{"compound": "MnP-type NiSi", "space_group": "Pnma", "system": "-1% biaxial strain in the (001) plane", "method": "PBEsol", "volume per atom [Å³/atom]": 11.7, "measured": "unstrained NiSi (Pnma): volume 12.09 Å³/atom (diffraction)"}
{"compound": "LiZn3B", "space_group": "P6/mmm", "system": "at 12 GPa", "method": "PBE", "volume per atom [Å³/atom]": 12.2}
{"compound": "rhombohedral strontium mercury fluoride SrHgF₃", "space_group": "R3c, rhombohedral", "method": "SevenNet-l3i5 (machine-learned potential)", "volume per atom [Å³/atom]": 19.6}
{"compound": "YAgO2", "space_group": "P63/mmc", "system": "+1.2% biaxial strain in the (0001) plane", "method": "PBE", "volume per atom [Å³/atom]": 17.1}
{"compound": "trigonal hafnium tin telluride HfSnTe₄", "space_group": "P3̄m1, trigonal", "method": "rev-vdW-DF2", "volume per atom [Å³/atom]": 32.7}
{"compound": "hexagonal niobium manganese silicide NbMnSi", "space_group": "P6̄2m, hexagonal", "system": "+1.5% (0001) biaxial strain", "method": "PET-OMat-S (machine-learned potential)", "volume per atom [Å³/atom]": 14.2, "measured": "unstrained NbMnSi (P-62m): volume 14.07 Å³/atom (diffraction)"}
{"compound": "orthorhombic ordered Sn₀.₅Ge₀.₅O₂", "space_group": "Pmn2₁, orthorhombic", "method": "PBE", "volume per atom [Å³/atom]": 11.1}
{"compound": "trigonal Te", "system": "uniaxial [11̄00] strain of -4.5%", "method": "PBE+D3(BJ)", "volume per atom [Å³/atom]": 31.4, "measured": "unstrained Te (P3121): volume 34.00 Å³/atom (diffraction)"}
{"compound": "orthorhombic magnesium oxide MgO", "space_group": "Cmc2₁, orthorhombic", "method": "PBE", "volume per atom [Å³/atom]": 12.1, "measured": "MgO (Fm-3m): volume 9.34 Å³/atom (diffraction)"}
{"compound": "rhombohedral KO₃Br", "space_group": "R3m, rhombohedral", "method": "PBEsol", "volume per atom [Å³/atom]": 16.7, "measured": "volume 16.95 Å³/atom (diffraction)"}
{"compound": "rhombohedral BaSnCSe", "space_group": "R3m, rhombohedral", "system": "at 2 GPa", "method": "r²SCAN", "volume per atom [Å³/atom]": 29.1}
{"compound": "orthorhombic sodium lanthanum hafnium oxide NaLaHf₂O₆", "space_group": "Cmmm, orthorhombic", "method": "MACE-MPA-0 (machine-learned potential)", "volume per atom [Å³/atom]": 13.5}
{"compound": "cubic ordered GaP₀.₈₇₅As₀.₁₂₅", "space_group": "F4̄3m, cubic", "system": "+2.25% (111) biaxial strain", "method": "PBE", "volume per atom [Å³/atom]": 21.9}
{"compound": "β-ThAs₂", "method": "r²SCAN", "volume per atom [Å³/atom]": 24.2, "measured": "volume 23.86 Å³/atom (diffraction)"}
{"compound": "orthorhombic Ti₂CO₆", "space_group": "C222, orthorhombic", "method": "PBE", "volume per atom [Å³/atom]": 15.4}
{"compound": "wurtzite MgSe", "space_group": "P6₃mc, hexagonal", "method": "rSCAN", "volume per atom [Å³/atom]": 26.1}